DFT results

## MgPd₂Cu (P4/mmm, #123)
PBEsol results
remark: without LO-TO splitting
maximum zone-center phonon frequency (no LO-TO splitting): 302 cm⁻¹

## AuAlSSe (Pm, #6)
r2SCAN+D3(BJ) results
ρ: 5.995 g/cc
mean distance to the closest neighbouring atom: 2.375 angstrom
unit cell dimension a: 6.459 angstrom
cell parameter along the b axis: 3.650 angstrom
cell length c: 8.466 angstrom
interaxial angle β in the conventional cell: 111.6 degrees

## AuPd₂Sn (P4/mmm, #123)
PBEsol results
ρ_0λ averaged over transport directions: 9.282 10⁻¹⁶ Ω m²
ρ_0λ within the basal plane: 9.528 10⁻¹⁶ Ω m²
(ρλ)_c: 8.825 10⁻¹⁶ Ω m²
VRH Poisson's ratio: 0.396
aggregate compressional wave velocity V_P: 4.031 km/s
transverse elastic wave velocity in the polycrystal: 1.675 km/s

## LaAuZn₂Ga (Imm2, #44)
PET-OMat-S (machine-learned potential) results
remark: without LO-TO splitting
maximum zone-center phonon frequency (no LO-TO splitting): 214 cm⁻¹

## TaC₂ (P6/mmm, #191)
HSE06 results
average DOS within approximately ±0.2 eV of the Fermi level: 0.370 states/eV per atom
average electron speed at the Fermi level: 9.228 10⁵ m/s

## Ba₂NiN₂ (Fmmm, #69)
HSE06 results
volume: 22 Å3/atom

## Cs₂Bi₂O₅ (P1, #1)
r2SCAN results
modulus of rigidity (Hill average): 12.49 GPa
isotropic Young's modulus in the Voigt–Reuss–Hill (VRH) scheme: 32.46 GPa
VRH Poisson's ratio: 0.299
aggregate compressional wave velocity V_P: 2.656 km/s
transverse elastic wave velocity in the polycrystal: 1.422 km/s
Debye characteristic temperature from elastic data: 166.7 K

## RbScTe2 (P63/mmc), -0.8% biaxial strain in the (0001) plane
EV93 results
theoretical minimum direct band gap: 1.536 eV

## Ba₂CdAl₂O₆ (C2/m, #12)
r2SCAN+D3(BJ)-ATM results
remark: doubtful
reciprocal of the direction-averaged inverse hole effective mass: 1.484 m0

## CaCu₂GeS₄ (I222, #23)
HSE06 results
theoretical energy gap: 2.5 eV

## PB₃O₆ (C2, #5)
LDA results
heat of formation: -2.4 eV/atom

## Ca₂La₄In₂SO (I4/mmm, #139)
r2SCAN+D3(BJ)-ATM results
average DOS within approximately ±0.4 eV of the Fermi level: 0.556 states/eV per atom

## zirconium monotelluride (P6̄m2, #187), +1.6% isotropic strain within the (101̄0) plane
r2SCAN results
volume: 25 Å3/atom
experimental value: unstrained ZrTe (P-6m2): volume 23.68 Å³/atom (diffraction)

## Y2W2S9 (P-1)
HISS results
theoretical minimum direct band gap: 1.349 eV

## Al4BAs5 (R3m)
r2SCAN results
unit cell dimension a: 3.901 angstrom
cell length c: 48.12 angstrom
ρ: 3.875 g/cc
mean distance to the closest neighbouring atom: 2.342 angstrom

## Tl3InP2Bi2 (C2)
HSE06 results
ΔE_mix vs. I4̄2d In₂PBi and I4̄2d Tl₂PBi: 2.349 meV per atom